* rhombohedral Rb₂HfSb₂O₆ (R3̄m): hybrid DFT (HSE06) calculated smallest direct gap 4.56 eV, density 5.58 g cm⁻³
* LiMg2InTe3 (P3m1): r2SCAN+rVV10 calculated smallest direct gap 2.04 eV
* tetragonal ZnBe₄Se₅ (I4̄m2): hybrid DFT (HSE06) calculated smallest direct gap 3.49 eV
* trigonal BaMgMo₂O₈ (P3̄m1): hybrid DFT (HSE06) calculated smallest direct gap 5.77 eV
* monoclinic Cs₂NiSe₄ (C2/m): hybrid DFT (HSE06) calculated smallest direct gap 1.88 eV
* Ba3Al2F12 (Pnnm): hybrid DFT (HSE06) calculated smallest direct gap 9.21 eV
* Lu3Al2F15 (R-3c): DFT (r2SCAN) calculated smallest direct gap 7.31 eV
* cubic Ag₄BrCl₃ (Pm3̄m): hybrid DFT (HSE06) calculated smallest direct gap 4.29 eV, density 5.64 g cm⁻³, signed distance to the hull of all other phases (positive above) 27 meV/atom
* Li3La3W2O12 (P1): DFT (r2SCAN) calculated smallest direct gap 3.65 eV
* rhombohedral NaInS₂ (R3̄m): hybrid DFT (HSE06) calculated smallest direct gap 3.02 eV
* monoclinic Pb₃MgNb₂O₉ (C2/m): hybrid DFT (HSE06) calculated smallest direct gap 3.47 eV [experiment: Pb3MgNb2O9 (alloy, Pm-3m): band gap 3.41 eV (spectroscopic ellipsometry)]
* rhombohedral Sr₃SnS₄ (R3m): hybrid DFT (HSE06) calculated smallest direct gap 1.65 eV, calculated Eg^SOC 1.47 eV